DFT results

Task: estimate the DFT (r2SCAN) result for hexagonal Ca₆FeN₅ in P6₃/mcm.
Answer: ΔH_f -0.95 eV atom⁻¹

Q: What does DFT (r2SCAN) give for monoclinic Eu₂ZnH₄Cl₂ in C2?
A: The ΔH_f is -1.15 eV atom⁻¹.

Task: estimate the DD-r2SCANH with spin-orbit coupling result for orthorhombic Ba₃Cu₂S₂F₄ in Cmmm.
Answer: theoretical energy gap 3.23 eV

Task: estimate the LAK result for tetragonal Mg₂BeP₂ in P4̄m2.
Answer: density 2.51 g cm⁻³ and decomposition energy (negative if stable) 151 meV atom⁻¹

Q: What does hybrid DFT (HSE06) give for orthorhombic Ba₂RhH₅ in Pmn2₁?
A: The theoretical energy gap is 1.30 eV.

Task: estimate the DFT (r2SCAN) result for orthorhombic RhVO₄ in Pmmn.
Answer: density 5.91 g cm⁻³, decomposition energy (negative if stable) 24 meV atom⁻¹ and cohesive energy E_c 5.41 eV atom⁻¹

Q: What does DFT (r2SCAN) give for rhombohedral Ag₃ReO₅ in R3̄?
A: The net magnetic moment μ is 0.00 μB/atom.

Task: estimate the DFT-PBE result for hexagonal Li₃OI in P6₃/mmc.
Answer: cell volume per atom 18.5 Å^3/atom

Q: What does DFT-PBE give for As in Cmmm (no spin)?
A: The cell volume per atom is 20.6 Å^3/atom.
Experimentally, As (R-3m) has a volume of 21.53 Å³/atom (diffraction).

Q: What does r2SCAN+rVV10 give for tetragonal CsLuF₄ in P4/mbm?
A: The ΔH_f is -3.93 eV atom⁻¹.

Task: estimate the r2SCAN+rVV10 result for orthorhombic Pt₃S₂Br₂ in Immm.
Answer: net magnetic moment μ 0.00 μB/atom

Task: estimate the r2SCAN+D3 result for α-ZrNI.
Answer: ΔH_f -1.66 eV atom⁻¹

Task: estimate the HSE06+D3 result for monoclinic Na₂OH₆F₆ in P2₁/c.
Answer: theoretical energy gap 9.00 eV

Q: What does DFT (r2SCAN) give for triclinic NiMn₅Ga₂O₁₂ in P1̄?
A: The net magnetic moment μ is 0.35 μB/atom.

Q: What does r2SCAN+rVV10 give for Rb2NaGdCl6 in P21/c?
A: The cell volume per atom is 29.3 Å^3/atom.

Task: estimate the r2SCAN+U result for Li3FeO4 in P2/c.
Answer: density 3.57 g cm⁻³

Q: What does DFT (r2SCAN) give for hexagonal BaPdSb in P6₃/mmc?
A: The cell volume per atom is 30.2 Å^3/atom.

Q: What does G0W0@HSE06 give for rhombohedral ScAl₃CO₄ in R3m (start: HSE06)?
A: The minimum direct energy gap E_g from HSE06-based G₀W₀ is 1.54 eV and the smallest vertical gap relative to the band gap E_g, both from HSE06-based G₀W₀ is 0.00 eV.

Task: estimate the DFT (r2SCAN) result for rhombohedral SrAg₄As₂ in R3̄m.
Answer: ΔH_f -0.38 eV atom⁻¹

Q: What does DFT (r2SCAN) give for rhombohedral LiAsO₃ in R3c?
A: The density is 5.07 g cm⁻³ and the cohesive energy E_c is 4.16 eV atom⁻¹.
As measured, LiAsO3 (C2/c) has a density of 3.66 g/cm³ (single crystal, pycnometry).

Task: estimate the hybrid DFT (HSE06) result for TaNS in P3m1.
Answer: theoretical energy gap 1.78 eV

Task: estimate the hybrid DFT (HSE06) result for TlLuSe2 in R-3m.
Answer: theoretical direct band gap 2.63 eV

Q: What does DFT (r2SCAN) give for layered antiperovskite Li₇O₂Br₃?
A: The net magnetic moment μ is 0.00 μB/atom.

Q: What does DFT (r2SCAN) give for tetragonal LuOCl in P4/nmm?
A: The density is 7.67 g cm⁻³, the decomposition energy (negative if stable) is 70 meV atom⁻¹ and the cohesive energy E_c is 6.14 eV atom⁻¹.

Task: estimate the hybrid DFT (HSE06) result for NaSbF6 in R-3.
Answer: theoretical direct band gap 7.81 eV

Task: estimate the PBEsol, harmonic result for rhombohedral Ba₂Cd(BO₃)₂ in R3̄m.
Answer: minimum PBEsol ω_opt at Γ (< 0 if imaginary) 59 cm^-1, GGA-PBEsol frequency of the top Gamma-point phonon excluding the LO shift 1202 cm^-1, PBEsol frequency of the softest cell-doubling mode (negative values denote imaginary modes) 38 cm^-1, most negative imaginary-mode wavenumber calculated with the PBEsol functional (0 if none) 0 cm^-1, upper edge of the PBEsol phonon spectrum 1309 cm^-1 and average phonon frequency (PBEsol) 419 cm^-1

Q: What does DFT (r2SCAN) give for tetragonal Ba₂CrCd₂Sb₂O₂ in I4/mmm?
A: The largest atom-resolved magnetic moment is 3.16 Bohr magnetons, the saturation magnetisation μ_0M_s is 0.00 T and the energetic preference for ferromagnetism over the lowest-lying alternative ordering is -53.9 meV per magnetic atom.

Task: estimate the DFT (r2SCAN) result for rhombohedral U₂Re₂Os in R3̄m.
Answer: ΔH_f -0.03 eV atom⁻¹

Task: estimate the DFT-PBE result for tetragonal Co₂O(PO₄) in I4₁/amd.
Answer: net magnetic moment μ 0.00 μB/atom

Q: What does DFT (r2SCAN) give for monoclinic TlNO₂ in C2/c?
A: The cell volume per atom is 20.6 Å^3/atom.

Task: estimate the DFT (r2SCAN) result for tetragonal Eu₅Nb₄O₁₆(AsO₄) in I4₁/a.
Answer: cell volume per atom 12.8 Å^3/atom

Task: estimate the r2SCAN+U result for rhombohedral PdCrF₆ in R3̄.
Answer: ΔH_f -2.23 eV atom⁻¹